Q: What does AM05 give for AlYLa2O6 (P-6m2, No. 187)?
A: The theoretical smallest direct gap is 3.728 eV.

Task: estimate the rev-vdW-DF2 result for AlInSeTe (P3m1, No. 156).
Answer: mean electron effective mass 0.11 electron masses

Q: What does GGA-PBEsol give for Sn2CO6 (C222, No. 21)?
A: The mean electron effective mass is 0.40 electron masses.

Task: estimate the PBE+D3 result for AlGaN2 (P3m1, No. 156) ((0001) plane strained biaxially by +2%).
Answer: energy relative to the unstrained cell 11.35 meV/atom and mean in-plane stress, positive in tension 8.099 GPa

Task: estimate the r²SCAN result for Sn2GeSi5 (Pm).
Answer: lattice constant a 7.032 Å, lattice constant b 4.062 Å, lattice constant c 7.066 Å, density 3.933 g/cm³, mean distance to the nearest neighbour 2.433 Å and β of the conventional cell 109.6 °

Task: estimate the DFT-LDA result for BiCuSbCl (P3m1, No. 156).
Answer: mean electron effective mass 0.29 electron masses

Q: What does GGA-PBEsol give for WHfGe2Si2 (C2, No. 5)?
A: The density of states within about 0.2 eV of the Fermi level is 0.334 states/eV per atom.

Task: estimate the PBE+D3(BJ) result for ZrSnSe3Te (P21/m, No. 11).
Answer: density of states within about 0.4 eV of the Fermi level 0.292 states/eV per atom

Task: estimate the GW (G0W0@PBE) result for Ge3Si5 (Cm, No. 8) (uniaxial [100] strain of +3%).
Answer: theoretical band gap 0.77 eV

Q: What does WC give for Zn4CdSe5 (R3m, No. 160)?
A: The hole mass (harmonic mean over directions) is 0.308 m_e.

In the lab, HfO2 (P21/c) shows a smallest direct gap of 5.61 eV (monoclinic, powder, 300 K, diffuse reflectance).
Task: estimate the AM05 result for monoclinic hafnium oxide.
Answer: theoretical smallest direct gap 4.110 eV

Q: What does DFT-LDA give for AlB2N2P (Cm, No. 8) (uniaxial [001] strain of -1%)?
A: The volume is 11.8 Å³ per atom.

Experimentally, BN (P63/mmc) has a = 2.5, c = 6.66 Å (hexagonal, 298 K) and a density of 2.25 g/cm³ (graphite-like, crystal specific gravity).
Q: What does rev-vdW-DF2 give for hexagonal boron nitride?
A: The lattice constant a is 2.513 Å, the lattice constant c is 6.569 Å, the density is 2.295 g/cm³, the mean distance to the nearest neighbour is 1.451 Å and the shortest distance from B to another atom is 1.451 Å.

Task: estimate the PET-OMat-S (machine-learned potential) result for Ga3NAs2 (P3m1, No. 156).
Answer: shear modulus (Hill average) 35.65 GPa, Young's modulus (Hill average) 91.76 GPa, elastic constant C11 112.8 GPa, elastic constant C12 53.84 GPa, elastic constant C13 38.64 GPa and elastic constant C33 162.0 GPa

Q: What does r²SCAN give for NbRb3O8 (I-42m, No. 121) ((100) plane strained biaxially by -0.5%)?
A: The mean electron effective mass is 2.31 electron masses.

Q: What does GFN1-xTB (tight binding) give for AlGa2PAs2 (P3m1, No. 156)?
A: The lowest optical phonon at the zone centre (negative if imaginary) is 45.73 cm⁻¹.

Task: estimate the r²SCAN result for NiRu (P4/mmm, No. 123) (under +3% shear between [001] and [100]).
Answer: lowest optical phonon at the zone centre (negative if imaginary) 175.0 cm⁻¹

Q: What does MACE-MPA-0 (machine-learned potential) give for MnFeSSe (R3m, No. 160) ((10-10) plane strained biaxially by -1.2%)?
A: The energy relative to the unstrained cell is 1.495 meV/atom and the mean in-plane stress, positive in tension is -1.098 GPa.

When Ti3Al (P63/mmc) is measured, the band gap is 0 eV (metallic, no gap).
Task: estimate the HSEsol result for trititanium aluminide (Ti3Al) (P63/mmc, No. 194).
Answer: theoretical band gap 0.00 eV

Task: estimate the GGA-PBE result for ScTaO4 (P-4m2) (remark: doubtful).
Answer: mean electron effective mass 0.69 electron masses

Task: estimate the GGA-PBE result for rock-salt tin antimonide.
Answer: density of states within about 0.2 eV of the Fermi level 0.475 states/eV per atom, mean Fermi velocity 13.03 10⁵ m/s, shear modulus (Hill average) 25.45 GPa, Young's modulus (Hill average) 65.48 GPa, elastic constant C11 120.6 GPa and elastic constant C12 16.37 GPa

Task: estimate the TPSS result for Re3O4 (R-3m, No. 166) (external pressure of 9 GPa).
Answer: density of states within about 0.4 eV of the Fermi level 0.432 states/eV per atom

In experiments on unstrained ZnS (F-43m), the volume is 20.51 Å³/atom (diffraction).
Task: estimate the Stillinger-Weber (force field) result for zinc-blende ZnS (F-43m, No. 216) ((111) plane strained biaxially by -1%).
Answer: volume 19.6 Å³ per atom

Q: What does DFT-LDA give for CSi2O6 (C2, No. 5)?
A: The mean electron effective mass is 0.54 electron masses.